cubic SrF2 by vdW-DF-cx -> average volume per atom 16 A^3/atom [measured: volume = 15.54 Å³/atom (diffraction)]
Na2Te (Fm-3m) by DFT (PBE) -> heat of formation -0.9 eV atom⁻¹ [measured: formation enthalpy = -351.3 kJ/mol, or -1.214 eV/atom (298 K)]
tremolite (Ca2Mg5Si8O22(OH)2) by PBE0 -> heat of formation -2.9 eV atom⁻¹ [measured: formation enthalpy = -12355 kJ/mol, or -3.1232 eV/atom (tremolite, 298.15 K)]
YbB6 (Pm-3m, cubic) by DFT-LDA -> calculated energy band gap 0.0 eV [measured: band gap = 0.3 eV (approximate, between B 2p valence and Yb 5d conduction states)]